First-principles data

crystal  space group  system  method  remark  theoretical band gap [eV]  measured
ordered CsBa0.5Sr0.5TeF  #99  6 GPa  hybrid DFT (HSE06)  -  1.83  -
TaIrGe  #215  -  HISS  -  0.00  TaIrGe (cubic half-Heusler (LiAlSi-type), F-43m): band gap = 1.64 eV (ceramic, 300 K, UV-vis diffuse reflectance)
Ca2HfNb3Ir4  #21  6 GPa  hybrid DFT (HSE06)  -  0.00  -
Pt2Pd3  I4/mmm  -  hybrid DFT (HSE06)  -  0.00  -
ZnCrSi4O10  #130  -  hybrid DFT (HSE06)  -  4.26  -
AgCuHgSnTe4  #82  +3% strain applied along the [100] axis  PBEsol0  doubtful: the run may have ended in a false, metastable or unconverged electronic or spin state  0.25  -
Ca2Se3  #2  -  rMS-RPBEl  -  1.29  -
W5Ni4  #139  -  DFT-PBEsol  -  0.00  -